rock-salt ScSb (Fm-3m) was studied in PET-OMAD-S (machine-learned potential), where its K<sub>0</sub> equals 67 GPa. In experiments on it, the bulk modulus is 58 GPa (powder, synchrotron X-ray diffraction under pressure).